Simulation summary

r²SCAN predicts that KCaBi2O6 (No. 26) has an average volume per atom of 15 Å^3/atom.

r²SCAN gives CoP2 (No. 205) an average volume per atom of 13 Å^3/atom.

r²SCAN gives Cs2PbBr4 (No. 139) an average volume per atom of 45 Å^3/atom.

PBE predicts that Th4C3O (No. 221) has an average volume per atom of 19 Å^3/atom.

r²SCAN predicts that Gd2Ni4GaP3 (No. 99) has an average volume per atom of 15 Å^3/atom.

r²SCAN predicts that Rh2PbTe (No. 187) has an average volume per atom of 20 Å^3/atom.

r2SCAN+rVV10 gives TlSnI3 (Pnma) an average volume per atom of 39 Å^3/atom.

r²SCAN gives ThV2Si2 (No. 139) an average volume per atom of 18 Å^3/atom.

r²SCAN predicts that PrYPd2 (No. 59) has an average volume per atom of 24 Å^3/atom.

r²SCAN gives Tb2HfN2S2 (No. 10) an average volume per atom of 18 Å^3/atom.

r²SCAN gives CeRhSb (No. 62) an average volume per atom of 23 Å^3/atom. In experiments on it, the volume is 22.42 Å³/atom (293 K, diffraction).

r2SCAN+rVV10 gives SrOsO5 (No. 57) an average volume per atom of 14 Å^3/atom.